{"formula": "trigonal Ca7MgO88Ta32", "sg": "P312", "case": "no spin", "xc": "DFT (r2SCAN)", "theoretical electronic band gap [eV]": 4.0}
{"formula": "triclinic Ga7La8O24V", "sg": "P-1", "xc": "hybrid DFT (HSE06)", "theoretical electronic band gap [eV]": 3.2}
{"formula": "RbGeS2", "sg": "Pnma", "xc": "hybrid DFT (HSE06)", "theoretical electronic band gap [eV]": 3.1}
{"formula": "orthorhombic Ge2Sb2Zr5", "sg": "Cmcm", "xc": "DFT (r2SCAN)", "theoretical electronic band gap [eV]": 0.0}
{"formula": "orthorhombic AlBr8Ta", "sg": "Cmcm", "xc": "an optimally tuned hybrid with spin-orbit coupling", "theoretical electronic band gap [eV]": 4.5}
{"formula": "rhombohedral Al7Cu8O16Zr", "sg": "R-3m", "xc": "B3LYP", "theoretical electronic band gap [eV]": 0.0}
{"formula": "AgNbO3", "sg": "Cmcm", "xc": "hybrid DFT (HSE06)", "theoretical electronic band gap [eV]": 2.4, "expt.": "AgNbO3 (Pbcm): band gap = 2.8 eV (polycrystal, UV-vis absorption)"}
{"formula": "Cd3BeSe4", "sg": "P-43m", "xc": "r2SCAN+rVV10", "theoretical electronic band gap [eV]": 1.6}
{"formula": "cryolite-type F6Na3Ni", "xc": "r2SCAN+rVV10", "theoretical electronic band gap [eV]": 1.1}
{"formula": "tetragonal PaPt8", "sg": "I4/mmm", "xc": "DFT (r2SCAN)", "theoretical electronic band gap [eV]": 0.0}
{"formula": "hexagonal AsKZn", "sg": "P63/mmc", "xc": "hybrid DFT (HSE06)", "theoretical electronic band gap [eV]": 1.2}
{"formula": "edgarbaileyite (Hg6O7Si2)", "xc": "r2SCAN+rVV10", "theoretical electronic band gap [eV]": 1.6}